First-principles data

Within DFT-PBE, TaTiSi2 in #123 is found to have a calculated electronic band gap of 0.00 eV.
Within DFT-PBE, PbZnS2 in P-4m2 (on the lattice of CdZnS2) is found to have a calculated electronic band gap of 0.36 eV.
In3ScN4 in #156 was studied in GW (G₀W₀@PBE), where its calculated electronic band gap equals 1.06 eV.
Experimentally, VC (Fm-3m) has a band gap of 0 eV (NaCl type, a metal, no gap). rock-salt vanadium(IV) carbide was studied in DFT-PBEsol, where its calculated electronic band gap equals 0.00 eV.
Within BLYP, WTaC2 in #187 is found to have a calculated electronic band gap of 0.00 eV.
When InPd (Pm-3m) is measured, the band gap is 0 eV (B2, a metal, no gap). B2 InPd was studied in DFT-PBEsol, where its calculated electronic band gap equals 0.00 eV.
nitrate of potash (KNO3) in #160 was studied in DFT-PBEsol, where its calculated electronic band gap equals 3.02 eV.
In the lab, LiZnP (F-43m) at ambient pressure shows a band gap of 2.04 eV (direct). Within DFT (LDA), LiZnP in F-43m (at 6 GPa) is found to have a calculated electronic band gap of 0.97 eV.
Measurements on unstrained PbTe (Fm-3m) find a band gap of 0.31 eV (direct). Within GW (G₀W₀@PBE), rock-salt PbTe in Fm-3m (+0.5% biaxial strain in the (001) plane) is found to have a calculated electronic band gap of 1.08 eV.
Experiment gives unstrained Si (4-layer polytype, P63/mmc) a band gap of 1.2 eV (optical transmission). Within SCAN, hexagonal diamond Si in P63/mmc (+3% biaxial strain in the (0001) plane, other dimensions held) is found to have a calculated electronic band gap of 0.66 eV.
Within HSE06@PBE, GaAl2Sb2As in I-4m2 is found to have a calculated electronic band gap of 1.04 eV.
In the lab, Ba (phase not stated) shows a band gap of 0 eV (metallic, no gap). Within MS2, elemental barium (Ba) in #225 is found to have a calculated electronic band gap of 0.00 eV.
MoVSi in #216 was studied in DFT-PBE, where its calculated electronic band gap equals 0.00 eV.
As measured, BP (F-43m) at ambient pressure has a band gap of 2.0 eV (300 K). Within GW (G₀W₀@PBE), cubic boron monophosphide (under 8 GPa) is found to have a calculated electronic band gap of 1.89 eV.
When AuZn3 (primitive cubic, Pm-3n) is measured, the band gap is 0 eV (a metal, no gap). Within DFT-PBE, AuZn3 in #225 is found to have a calculated electronic band gap of 0.00 eV.
When In0.5Ga0.5N (alloy, wurtzite, P63mc) is measured, the band gap is 1.75 eV (film, 295 K, optical absorption). Within TPSS, GaInN2 in #156 is found to have a calculated electronic band gap of 0.28 eV.